Simulation summary

ilmenite-type MnSnO3 by PBE → maximum on-site magnetic moment 4.05 μB, saturation magnetic polarisation J_s 0.00 T, E(lowest non-FM order) − E(FM) -40 meV per magnetic atom
orthorhombic LaFeO3 by PBE+U → maximum on-site magnetic moment 3.83 μB, saturation magnetic polarisation J_s 0.00 T, E(lowest non-FM order) − E(FM) -265 meV per magnetic atom; vs measured: ordered moment 4.6 μB (orthorhombic perovskite, for Fe), saturation magnetisation 0.00829 T (orthoferrite (perovskite), 298 K, weak net moment of canted antiferromagnet)